First-principles data

| formula | space group | system | theory | result | experiment |
|---|---|---|---|---|---|
| tetragonal Zr2NbSi2 | P4/mbm | (201)-oriented surface | DFT (r2SCAN) | vacuum work function 4.14 eV | - |
| tetragonal BaZn2Sn2 | P4/nmm | - | the bands' velocities (r2SCAN, with PBEsol's spin-orbit correction) | unscreened plasma frequency (r2SCAN, spin-orbit corrected where applicable) 4.47 eV | - |
| tetragonal W3Ge4 | I4/mmm | - | the Boltzmann equation for a metal (r2SCAN, scaled by Ziman's formula, with PBEsol's spin-orbit correction) | r2SCAN Ziman electron-phonon resistivity at 77 K, SOC-corrected where applicable 6.96 μΩ cm | - |
| tetragonal MgHg3S4 | I-42m | - | DFT (r2SCAN) | calculated band gap E_g 0.78 eV | - |
| cubic MgAg2In | Fm-3m | - | DFT (r2SCAN) | cell volume per atom 18.7 Å³ per atom | - |
| triclinic CaCu2V2O8 | P-1 | - | r2SCAN+U | cell volume per atom 12.7 Å³ per atom | - |
| stannite Cu2ZnGeS4 | - | temperature: 300, mass of: S, mass: 127.6 | Boltzmann equation in r2SCAN, with S's mass set to 127.6 | r2SCAN Boltzmann-transport lattice thermal conductivity κ_lat at 300 K, averaged over x, y and z, with the mass of one element artificially changed 8.76 W/m·K; largest principal value of the r2SCAN BTE lattice thermal conductivity tensor at 300 K with the mass of one element artificially altered 9.31 W/m·K; smallest principal component of the lattice thermal conductivity tensor at 300 K from the Boltzmann transport equation with r²SCAN and a modified mass for one element 7.68 W/m·K; ratio of maximum to minimum directional lattice thermal conductivity at 300 K from the Boltzmann transport equation with r2SCAN and an altered atomic mass for one element 1.21; isotopically pure average lattice thermal conductivity at 300 K (r2SCAN, BTE, one element's mass changed) 8.89 W/m·K; mean fractional linewidth ⟨Γ/ω⟩ at T = 300 K from the phonon BTE (r2SCAN, one element assigned a different mass) 1.35 % | - |
| orthorhombic CuHg2InS4 | Pmn21 | - | Boltzmann equation in the hybrid HSE06 | coherence (tunnelling) conductivity normalised to total κ_L at 300 K (HSE06 + BTE) 8.06 %; ratio of largest to smallest principal lattice thermal conductivity at 300 K from the phonon Boltzmann equation at the HSE06 level 1.46; lowest principal lattice thermal conductivity (LTC) at 300 K from an HSE06 phonon BTE calculation 1.31 W/m·K; average phonon linewidth-to-frequency ratio at 300 K from the Boltzmann transport equation with HSE06 3.82 %; HSE06 lattice thermal conductivity κ_lat at 300 K, averaged over x, y and z 1.55 W/m·K | - |
| As2SO6 | P21212 | - | DD-r2SCANH with spin-orbit coupling | DD-r2SCANH minimum direct gap minus fundamental gap 0.26 eV | - |
| beta-NaGaO2 | - | - | DFT (r2SCAN) | aa component of the lattice thermal conductivity tensor at 300 K (BTE with r2SCAN force constants) 7.99 W/m·K; lattice thermal cond. κ_latt ∥ b (T = 300 K, r2SCAN, Boltzmann eq.) 10.55 W/m·K; lattice thermal conductivity along the c axis at 300 K (BTE, r2SCAN) 9.77 W/m·K; mean free path above which phonons carry half of the heat at 300 K (Boltzmann transport, r²SCAN) 53.5 nm; mean κ_lat at 300 K with no phonon–isotope scattering (r2SCAN phonon BTE) 9.50 W/m·K; r2SCAN BTE 4ph share of heat-carrying phonon scattering at T = 300 K 7.4 % | - |
| Na4Cu3FeO8 | P2/m | - | r2SCAN+U | enthalpy of formation -1.28 eV/atom | - |
| Cu6Sn5 | C2/c | (11-1) surface | DFT (r2SCAN) | E_surf 0.92 J/m2 | - |
| WC-type VN | - | (30-31)-oriented surface | DFT (r2SCAN) | E_surf 3.32 J/m2 | - |
| cubic Zr3W3N | Fd-3m | - | DFT (r2SCAN) | cell volume per atom 16.9 Å³ per atom | - |
| tetragonal HfNb2C3 | I4/mmm | - | DFT (r2SCAN) | net spin moment 0.00 μ_B/atom | - |
| tetragonal PrZn2Ge2 | I4/mmm | - | DFT (r2SCAN) | cell volume per atom 19.5 Å³ per atom | - |
| orthorhombic IrSbS | Pca21 | - | r2SCAN+rVV10 | net spin moment 0.00 μ_B/atom | - |
| Li2SnS3 | Cc | - | r2SCAN+rVV10 | net spin moment 0.00 μ_B/atom | - |
| orthorhombic perovskite BaPbO3 | - | - | DFT (r2SCAN) | mass per unit volume 8.26 g cm⁻³; signed distance to the hull of all other phases (positive above) -30 meV per atom; cohesive energy of the solid 4.59 eV/atom | BaPbO3 (perovskite, Pm-3m): density = 8.3 g/cm³ |
| orthorhombic TmTa2N4 | Cmcm | - | DFT (r2SCAN) | cell volume per atom 11.5 Å³ per atom | - |
| rhombohedral GaSn2Bi | R3m | (10-14)-oriented surface | DFT (r2SCAN) | E_surf 0.57 J/m2 | - |
| monoclinic LaVO4 | - | - | DFT (r2SCAN) | cell volume per atom 13.9 Å³ per atom | volume = 13.91 Å³/atom (diffraction) |
| orthorhombic Ti3WMo2B4 | Amm2 | - | DFT (r2SCAN) | cell volume per atom 11.4 Å³ per atom | - |
| orthorhombic CdZn2S3 | Fdd2 | - | r2SCANh, of the electrons alone, at long wavelengths | birefringence Δn 0.008; refraction index 2.284 | - |